First-principles data

Task: estimate the LDA result for Ag3PO4 [Cmc21].
Answer: volume per atom 13.2 A^3/atom
Measurements on Ag3PO4 (P-43n) find a volume of 13.68 Å³/atom (diffraction).

Q: What does AFQMC on cohesion (against r²SCAN) give for CsTlCu2Se2 [P4mm]?
A: The change in cohesive energy on going from DFT to auxiliary-field QMC is 0.01 eV per atom.

Task: estimate the r2SCAN result for NdMg2Cd [Fm-3m].
Answer: volume per atom 23.9 A^3/atom

Task: estimate the HSE06 under pressure (with r²SCAN's cells and pressures) result for KTlSe2 [I4/mcm].
Answer: HSE06 volume deformation potential of the minimum direct band gap -0.90 eV

Task: estimate the PBE result for BaB8C [P4/mmm].
Answer: net magnetic moment μ 0.00 Bohr magnetons per atom

Q: What does the RPA on formation and cohesion (on PBEsol's orbitals) give for BaCaSb [I4/mmm]?
A: The formation energy E_f at the RPA level is -1.08 eV per atom and the RPA atomization energy per atom is 3.07 eV per atom.

Q: What does r2SCAN give for Y2Os3Al [R-3m]?
A: The calculated electronic band gap is 0.00 eV.

Q: What does r²SCAN+rVV10 give for CdRh2Se4 [Fd-3m]?
A: The calculated direct band gap is 0.79 eV.